Simulation summary

Compound & Symmetry & Case & experiment & Method & Remark & Result \\
\hline
Co$_{3}$NiSi$_{4}$ & No. 146 & neutral Si monovacancy (V$_\text{Si}$) (next to 6 Co, 1 Ni and 6 Si), 32-atom cell, from the pure elements & - & PBEsol & - & defect formation energy 1.73 eV \\
vacancy-ordered double perovskite K2PtBr6 & Fm-3m & S substituting for Br, 1 in 24 & - & MACE-MPA-0 (machine-learned potential) & - & substitutional energy 1.62 eV \\
WMoC & P21/c & (001) surface, 12.2 Å film & - & PBE & - & average distance from each atom to its closest neighbor 2.090 Å; z$_{max}$ − z$_{min}$ of the slab's atomic positions 10.78 Å; shortest interatomic distance 2.035 Å \\
W3Ge2Si4 & C2/m & (100) surface, 17.9 Å film & - & PET-OMAD-S (machine-learned potential) & - & surface energy per unit area 2.65 J/m2 \\
YAl$_{3}$N$_{4}$ & No. 156 & S substitutional on N (S$_\text{N}$) (site 2 of 4), 1 in 16 & - & PBEsol & - & calculated widest gap in the density of states around E$_{F}$ 2.052 eV; calculated HOMO-LUMO gap 0.000 eV \\
HfTiN2Cl2 & Pmm2 & sheet, 2 layers & - & PBE+D3(BJ) & doubtful & ionization energy 5.37 eV \\
In3As2Sb & P1 & Si substituting for In (site 6 of 6), 1 in 12 & - & PBEsol+D3 & - & calculated HOMO-LUMO gap 0.000 eV \\
SnTiSe$_{4}$ & - & In substitutional on Sn (In$_\text{Sn}$) in a sheet, 16.7% In & - & LDA & - & E$_{vac}$ − E$_{F}$ 6.06 eV \\
Bi$_{3}$As$_{5}$ & No. 160 & neutral Bi-on-As antisite defect (Bi$_\text{As}$) (next to 3 Bi), 32-atom cell, Bi-rich & - & MACE-MPA-0 (machine-learned potential) & - & defect formation energy 0.53 eV \\
Al$_{2}$PAs & No. 160 & (11$\bar{2}$0) facet, 9.9 Å film & - & rev-vdW-DF2 & - & ionization energy 5.69 eV \\
hafnium disulfide & No. 194 & free-standing 2D crystal, 1 layer & - & LDA & - & enthalpy of formation -1.45 eV atom⁻¹ \\
Si$_{5}$C$_{2}$Ge$_{3}$ & No. 8 & - & - & GFN1-xTB (tight binding) & - & density of states within about 0.4 eV of the Fermi energy 0.114 states/eV per atom \\
Ti2SiGe & C2/m & (010) surface, 7.3 Å film & - & r2SCAN & - & surface energy per unit area 1.69 J/m2 \\
alpha-germanium monosulfide & - & free-standing 2D crystal, 1 layer & GeS (orthorhombic layered, Pnma): ionisation energy 5.74 eV (XPS) & r2SCAN+rVV10 & - & ionization energy 5.26 eV \\
In$_{2}$AlAs$_{2}$Sb & No. 44 & (010) facet, 4.3 Å film & - & PBE+D3 & - & electron affinity 3.49 eV \\
orthorhombic TaNi$_{3}$ & - & (100) facet, 10.6 Å film & - & PBEsol & - & E$_{vac}$ − E$_{F}$ 5.05 eV \\